Simulation summary

| formula | symmetry | case | functional | atomic volume [Å^3/atom] | measured |
|---|---|---|---|---|---|
| Ba2GdO6Re | Fm-3m | - | PBE+U | 15 | - |
| Mo3Sb | Pm-3n | +3% biaxial strain in the (001) plane | PET-MAD-S 1.6 (machine-learned potential) | 17 | - |
| Ag4AlGaY6 | C2/m | ε_biax = +0.8% in the (010) plane | PET-MAD-S 1.6 (machine-learned potential) | 24 | - |
| Ba2ZnSeO6 | Fm-3m | - | SevenNet-0 (machine-learned potential) | 13 | - |
| Co2Sn3 | P-4c2 | ε_biax = +2% in the (001) plane | DFT-PBEsol | 18 | - |
| AgMn2Ta3 | P4/mmm | - | DFT-PBEsol | 15 | - |
| ordered GeS0.8Se1.2 | C2/m | - | rev-vdW-DF2 | 22 | - |
| hexagonal perovskite BaNiO3 | - | ε_biax = +1% in the (11-20) plane | DFT-HSE06 | 13 | unstrained BaNiO3 (P63/mmc): volume = 13.20 Å³/atom (diffraction) |